Calculated properties

derived from the RPA on the spins' coupling (on r2SCAN+U's orbitals) gives CaCoF5 (No. 15) an E_FM − E_AFM for the lowest antiparallel configuration (RPA) of 22 meV per magnetic atom.
hybrid DFT (HSE06) gives Li3BO3 (P21/c) a calculated smallest valence-to-conduction band separation at the same k-point of 7.35 eV.
r2SCAN+U gives SrCu3Mn4O12 (Im-3) a formation enthalpy of -1.71 eV/atom.
r2SCAN+U+rVV10 gives YMoO3 (No. 62) a net magnetic moment μ of 0.00 Bohr magnetons per atom.
DFT (r2SCAN) gives MgZn3Se4 (P-43m) a mass density of 4.72 g/cc, an E_compound − E_competing phases of 14 meV per atom and a cohesive energy E_c of 3.02 eV/atom.
DFT (r2SCAN) gives Pd5Au2Sn (No. 139) a mass density of 13.48 g/cc, an E_compound − E_competing phases of -17 meV per atom, a cohesive energy E_c of 4.15 eV/atom and a total DOS at the Fermi energy of 0.17 per eV per atom.
hybrid DFT (HSE06) gives Zn2As2O7 (C2/c) a V/N of 12.4 Å³/atom. Experiment gives it a volume of 12.13 Å³/atom (240 K, diffraction).
PBEsol+DMFT at 600 K gives ordered Hf0.25Ti0.75N (No. 65) a magnetic-ion PDOS normalized to the total DOS at the poorer DMFT gap edge (0 when the gap is absent or determined by a wide band) of 0.00 %.
hybrid DFT (HSE06) gives Ag2PS3 (No. 19) an E (HSE06) of 24 GPa, a modulus of rigidity of 9 GPa, a bulk modulus (K) of 24 GPa, a G_min of 5.1 GPa and a ratio of minimum linear compressibility to volume compressibility of 11.3 %.
DFT (r2SCAN) predicts that Fe2Al3Si3 (No. 14) has a formation enthalpy of -0.21 eV/atom.
DFT (r2SCAN) gives the (100) Sc6Co2Ge surface (No. 71) (without spin polarization) a WF of 2.80 eV.
DFT (r2SCAN) predicts that the (011) MnGa6 surface (No. 11) has a WF of 4.26 eV.